First-principles data

At the MACE-MPA-0 (machine-learned potential) level, Ti$_{3}$InO$_{6}$ in R3, rhombohedral shows a bulk modulus B of 163 GPa.
At the PET-OMAD-S (machine-learned potential) level, Ta$_{5}$NbC$_{6}$ in C2/m, monoclinic shows a bulk modulus B of 302 GPa.
According to PET-OMAD-S (machine-learned potential), GaAlIn3Sb5 in Cm has a bulk modulus B of 46 GPa.
According to PET-MAD-S 1.6 (machine-learned potential), TiPdSi$_{2}$ in P2$_{1}$/m, monoclinic has a bulk modulus B of 124 GPa.
At the PBE level, Ca2TeSe in P4/mmm shows a bulk modulus B of 42 GPa.
At the PET-MAD-S 1.6 (machine-learned potential) level, face-centered cubic yttrium shows a bulk modulus B of 35 GPa. Measurements on Y (P63/mmc) find a bulk modulus of 41.2 GPa (CRC Handbook value).
According to PBE, CaBe2CS in P3m1 has a bulk modulus B of 93 GPa.
At the PET-OMat-S (machine-learned potential) level, Sc4As3P in Pm-3m shows a bulk modulus B of 85 GPa.
According to PET-OMat-S (machine-learned potential), Hf$_{3}$Zr$_{2}$TiN$_{6}$ in P2/m, monoclinic has a bulk modulus B of 243 GPa.
According to PBEsol, InAlO3 in R32 has a bulk modulus B of 201 GPa.
At the MEAM (force field) level, Mn$_{2}$FeCo$_{5}$ in I4/mmm, tetragonal shows a bulk modulus B of 194 GPa.
According to EAM (force field), Fe4Ni in I4/m has a bulk modulus B of 162 GPa. As measured, Fe0.8Ni0.2 (alloy, ε (hcp), P63/mmc) has a bulk modulus of 171.8 GPa (high-pressure phase, extrapolated to zero pressure, diamond-anvil XRD).
At the PBEsol level, RbKS$_{3}$ in Cmc2$_{1}$, orthorhombic shows a bulk modulus B of 18 GPa.
According to SevenNet-0 (machine-learned potential), MnNiAs in F-43m, cubic has a bulk modulus B of 89 GPa.
According to GFN1-xTB (tight binding), Ga$_{3}$Al$_{3}$P$_{2}$As$_{4}$ in P3m1, trigonal has a bulk modulus B of 63 GPa.
At the PBEsol level, Be$_{3}$Zn$_{3}$Se$_{3}$TeS$_{2}$ in P31m, trigonal shows a bulk modulus B of 72 GPa.
At the PBE level, WGeSi in I4mm shows a bulk modulus B of 196 GPa.
At the PET-OMat-S (machine-learned potential) level, ordered Ga$_{0.2}$Al$_{0.8}$P in I-4, tetragonal shows a bulk modulus B of 80 GPa.
According to PBEsol, Ba3SnO5 in I4/mcm has a bulk modulus B of 68 GPa.
According to PBEsol, Nb3W5 in Im-3m has a bulk modulus B of 268 GPa.
At the SevenNet-0 (machine-learned potential) level, Y$_{3}$InPN$_{3}$ in P4/mmm, tetragonal shows a bulk modulus B of 114 GPa.
According to PBE, Y$_{4}$AsO$_{4}$Cl in P2/m, monoclinic has a bulk modulus B of 101 GPa.
At the PET-OMat-S (machine-learned potential) level, SnPbGe$_{2}$Si$_{20}$ in P1, triclinic shows a bulk modulus B of 76 GPa.
According to PET-OMat-S+D3(BJ) (machine-learned potential), HfZrNi2Sn2 in R3m has a bulk modulus B of 136 GPa.